Simulation summary

r2SCAN run on intermetallic HfMoMn (Imma) finished: bulk modulus K = 164 GPa
r2SCAN run on scandium rhenium oxide Sc₆ReO₁₂ (R3̄), (0001) surface plane finished: electron work function = 4.3 eV
r2SCAN run on Er₃O₄Cl (Cmcm) (remark: 4f levels left out) finished: computed bandgap = 4.8 eV
HSE06 run on lead aluminum oxide PbAl₂O₄ (Ama2) finished: E_f = -2.6 eV per atom
r2SCAN run on Er5Si3 (P63/mcm) finished: ρ_calc = 8.12 g cm⁻³, E_compound − E_competing phases = -57 meV per atom, total density of states (TDOS) at EF = 0.47 per eV per atom [expt.: density 8.267 g/cm³ (X-ray)]
AMSET (on r2SCAN's bands) run on AlZn₂O₂N (Pca2₁), wavelength: 405, thickness: 400, diameter: 20, bias: 0.8, gap: HSE06, bands: semilocal finished: electron drift mobility in the photodiode = 236.2 cm²/Vs, μp in the photodiode = 14.2 cm²/Vs
r2SCAN run on KGeON (Pca2₁) finished: net magnetic moment μ = 0.0 μB per atom
r2SCAN+rVV10 run on SnMg₂GeP₄ (I4̄) finished: ρ_calc = 3.24 g cm⁻³, E_compound − E_competing phases = 11 meV per atom, cohesive energy per atom = 3.56 eV per atom
r2SCAN, from the Fermi surface run on intermetallic LaNiAl₆ (P4/mmm) finished: average Drude plasma frequency = 4.21 eV
r2SCAN+DMFT at 600 K with a fixed double counting run on intermetallic Ti₂TcCo (Fm3̄m) (remark: with mostly assumed scattering) finished: κe(600 K) from paramagnetic DMFT = 33.1 W/mK
r2SCAN+rVV10 run on LiGeSbSe₃ (P3m1) finished: volume per atom = 23 A^3/atom
r2SCAN with the coupling to phonons run on intermetallic NiZnAl₄ (I4₁/amd) finished: r2SCAN electronic specific heat coefficient γ, including any spin-orbit correction = 5.63 mJ/(mol K²)
r2SCANh, of the electrons alone, at long wavelengths run on lanthanum gallium oxide La₃Ga₅O₁₂ (Ia3̄d) finished: optical birefringence = 0.000, real part of the refractive index = 1.953
r2SCAN run on aluminum tantalum oxide AlTaO₄ (C2/m) finished: static relative permittivity = 11
r2SCAN run on scandium zirconium sulfide Sc₆ZrS₈ (Fm3̄m) finished: ρ_calc = 3.67 g cm⁻³, E_compound − E_competing phases = 38 meV per atom, cohesive energy per atom = 5.68 eV per atom, total density of states (TDOS) at EF = 0.48 per eV per atom
rev-vdW-DF2 run on Pr2Ga (Pnma) finished: volume per atom = 28 A^3/atom [expt.: volume 28.10 Å³/atom (diffraction)]